Computed values

With rev-vdW-DF2, we obtain for AsSeCl in #160 (remark: without LO-TO splitting) a highest-frequency Γ mode without LO–TO splitting of 274 cm-1.
Calculations on CdNiC2O6 in #148 (biaxial ε∥ = -1%, (0001) plane) with SevenNet-0 (machine-learned potential) (remark: without LO-TO splitting) yield a highest-frequency Γ mode without LO–TO splitting of 1352 cm-1.
With GGA-PBEsol, we obtain for Ca2LaAl9 in #166 (remark: without LO-TO splitting) a highest-frequency Γ mode without LO–TO splitting of 370 cm-1.
Calculations on Ru4CoAl5 in P4/mmm with GGA-PBEsol (remark: without LO-TO splitting) yield a highest-frequency Γ mode without LO–TO splitting of 387 cm-1.
Calculations on Ag3Si in #25 with PET-MAD-S 1.6 (machine-learned potential) (remark: without LO-TO splitting) yield a highest-frequency Γ mode without LO–TO splitting of 202 cm-1.
Calculations on Ta2W5 in R-3m with HSE06 hybrid DFT (remark: without LO-TO splitting) yield a highest-frequency Γ mode without LO–TO splitting of 211 cm-1.
With PET-OMAD-S (machine-learned potential), we obtain for NbZr5C6 in #164 (remark: without LO-TO splitting) a highest-frequency Γ mode without LO–TO splitting of 675 cm-1.
Calculations on CsKRb2Li4Te4 in #107 (biaxial ε∥ = +0.75%, (001) plane) with GGA-PBEsol (remark: without LO-TO splitting) yield a highest-frequency Γ mode without LO–TO splitting of 317 cm-1.
With MACE-MPA-0 (machine-learned potential), we obtain for WMnMoAl in #216 (in the WMnFeAl lattice) (remark: without LO-TO splitting) a highest-frequency Γ mode without LO–TO splitting of 419 cm-1.
With HSE06 hybrid DFT, we obtain for ZrIrCuZn in #119 (remark: without LO-TO splitting) a highest-frequency Γ mode without LO–TO splitting of 233 cm-1.
With PET-OMat-S (machine-learned potential), we obtain for calcium nitride bromide in #160 (remark: without LO-TO splitting) a highest-frequency Γ mode without LO–TO splitting of 398 cm-1.
In the lab, Mg2Si (Fm-3m) shows a highest zone-centre phonon of 266.9 cm⁻¹ (300 K, infrared-active TO mode). Calculations on magnesium silicide in #225 with r2SCAN meta-GGA (remark: without LO-TO splitting) yield a highest-frequency Γ mode without LO–TO splitting of 286 cm-1.
Calculations on Hg3Zn2Te5 in #119 (uniaxially strained by +2.4% along [001], zero transverse strain) with PET-OMAD-S+D3(BJ) (machine-learned potential) (remark: without LO-TO splitting) yield a highest-frequency Γ mode without LO–TO splitting of 187 cm-1.
With GGA-PBEsol, we obtain for BaIr2As2 in I4/mmm (remark: without LO-TO splitting) a highest-frequency Γ mode without LO–TO splitting of 262 cm-1.
With SevenNet-0 (machine-learned potential), we obtain for chalcopyrite magnesium germanium phosphide (+2% biaxial strain parallel to (100), zero out-of-plane strain) (remark: without LO-TO splitting) a highest-frequency Γ mode without LO–TO splitting of 316 cm-1.
Calculations on Al4PAsSb2 in #160 with GGA-PBEsol (remark: without LO-TO splitting) yield a highest-frequency Γ mode without LO–TO splitting of 415 cm-1.